Computed values

Formula & Space group & System & Method & Remark & Result & experiment \\
\hline
Ga$_{3}$BAs$_{4}$ & P-43m & neutral arsenic-on-boron antisite defect, supercell of 32 atoms & r2SCAN & - & calculated maximum gap around the Fermi energy 0.769 eV; calculated energy gap between occupied and unoccupied states 0.769 eV & - \\
NaOH & Pbcm & neutral oxygen monovacancy, relative to the pure elements, supercell of 24 atoms & SevenNet-l3i5 (machine-learned potential) & - & ΔE$_{f}$ 3.88 eV & - \\
Pb$_{3}$S$_{2}$Se & I4/mmm & phosphorus on the sulfur site, 1 in every 10 substituted & PBE & - & substitutional energy 1.78 eV & - \\
Mg$_{6}$SeTe$_{5}$ & P-3m1 & (10-10) face, 10.7 Å slab & PBE0@PBE & - & calculated E$_{gap}$ 1.53 eV & - \\
SnInNi$_{2}$ & Fm-3m & (110) face, 6.7 Å slab & vdW-DF-C09 & - & electronic density of states near the Fermi level (within about 0.2 eV) 0.587 states/eV per atom & - \\
ordered Si$_{2.5}$Ge$_{0.5}$N$_{4}$ & Pm & neutral germanium self-interstitial, relative to the pure elements, supercell of 28 atoms & r2SCAN & doubtful: it includes the strain energy of another functional's geometry & ΔE$_{f}$ 6.11 eV & - \\
IrTiHf$_{2}$Si$_{4}$ & Pm & zirconium on the hafnium site (site 1 of 2), 12.5% Zr-doped & r2SCAN & - & cell length a 5.027 Å; unit-cell edge length b 3.781 Å; c 6.590 Å; mean distance between the dopant and its 7 nearest neighbours 2.666 Å; relative change in volume per atom 0.322 % & - \\
2H-SnS$_{2}$ & - & ultrathin sheet, 3 ML & PBE+D3 & - & IP 6.76 eV & SnS2 (P-3m1): ionisation energy 6.44 eV (single crystal, 300 K, slight surface contamination, possible band bending, XPS) \\
SnZrSe$_{4}$ & P2/m & - & PBE+D3(BJ) & - & cell length a 5.965 Å; unit-cell edge length b 3.767 Å; c 6.692 Å; ρ 5.811 g/cm³; average nearest-neighbor distance 2.694 Å; lattice parameter β (conventional cell) 92.17 ° & - \\
MoW$_{2}$S$_{6}$ & Cm & ultrathin sheet, 1-layer slab & PBE+D3(BJ) & - & average nearest-neighbor distance 2.406 Å; thickness t measured between outermost atomic centres 3.150 Å; cell length a 3.157 Å; unit-cell edge length b 16.41 Å & - \\
FePS3 & C2/m & - & rev-vdW-DF2 & doubtful: the moment doesn't fit the electron count, so bands are partly filled on this k-mesh & highest spin moment of any atom 3.090 μ_B & ordered moment 4.52 μB (monoclinic layered, single crystal, for Fe, 2 K, single-crystal neutron diffraction) \\
C15 ZrMo2 & Fd-3m & neutral B interstitial, 24-atom cell & r2SCAN & - & maximum change in position of a host atom 0.605 Å & - \\
InGaSe2 & P3m1 & sheet, 1 layer & vdW-DF-C09 & doubtful: it includes the strain energy of another functional's geometry & E$_{f}$ -0.47 eV/atom & - \\
In$_{2}$GaP$_{2}$As & Cm & - & PBEsol & - & v$_{L}$ (polycrystal) 4.790 km s⁻¹; transverse elastic wave velocity in the polycrystal 2.647 km s⁻¹; Debye temperature derived from elastic moduli 302.7 K & - \\
Zn$_{2}$YLaCs$_{2}$Te$_{6}$ & C2/m & - & HSE06 & - & calculated E$_{gap}$ 2.29 eV & - \\
SnZn$_{2}$Mg$_{2}$Ge$_{3}$O$_{12}$ & R3 & - & PBE & doubtful & hole effective mass (harmonic mean over directions) 2.475 m₀ & - \\
GeNiSi & - & thin (110)-oriented layer, approx. thickness 8 Å, V instead of the outermost Si & AM05 & - & work function 4.09 eV & - \\
CaSO$_{4}$ & F-43m & (110) face, 9.1 Å slab & PBE & - & EA 2.62 eV & - \\
GaAlN2 & Pmn21 & (100) surface, 6.3 Å film & HSE06@PBE & - & calculated minimum vertical band gap 3.468 eV & - \\
MoSTe & R3m & - & r2SCAN+D3(BJ) & - & E$_{f}$ -0.63 eV/atom & - \\
TaTiSi$_{4}$ & Amm2 & - & SevenNet-0 (machine-learned potential) & - & atomic volume 14.8 Å3/atom & - \\
Ni$_{2}$SrGe$_{2}$ & I4/mmm & (101) face, 11.5 Å slab & PBEsol & - & surface energy γ 1.18 J/m² & - \\
SnGe$_{3}$Si$_{8}$ & C2 & - & GLLB-SC & - & hole effective mass (harmonic mean over directions) 0.206 m₀ & - \\
NiAs-type CuSn & - & (10-10) face, 7.1 Å slab & LDA & - & surface energy γ 1.30 J/m² & - \\
alpha-cristobalite SiO$_{2}$ & P4$_{1}$2$_{1}$2 & (100) face, 12.7 Å slab & PBE & - & IP 6.94 eV & SiO2 (amorphous): ionisation energy 9.4 eV \\
AlIn$_{6}$ & C2/m & (100) face, 11.7 Å slab & r2SCAN & - & work function 3.99 eV & - \\
ZnPbPF & P4/nmm & - & PBE & doubtful: the gap is so narrow that the bands may be inverted & electron effective mass m* 0.24 m₀ & - \\
InGaZnO4 & R3m & (11-20) surface, 4.9 Å film & LDA & - & surface energy γ 1.44 J/m² & - \\
Se & P3$_{1}$21 & neutral selenium vacancy, referenced to the elemental phases, 27 atoms per supercell, biaxial ε$_{∥}$ = -0.8% in (0001) & SCAN & doubtful: it includes the strain energy of another functional's geometry & ΔE$_{f}$ 1.15 eV & - \\
Nb$_{2}$TiCN$_{2}$ & Imm2 & - & LDA & doubtful: it includes the strain energy of another functional's geometry & E$_{f}$ -1.40 eV/atom & - \\
Al$_{2}$CuAg & P2/m & neutral copper monovacancy, supercell of 32 atoms & r2SCAN & - & electronic density of states near the Fermi level (within about 0.4 eV) 0.321 states/eV per atom & - \\
GaAl$_{2}$In$_{3}$N$_{6}$ & P31m & neutral indium monovacancy, supercell of 36 atoms & PBEsol & - & net spin magnetisation per cell 3 μ_B; highest spin moment of any atom 0.455 μ_B & - \\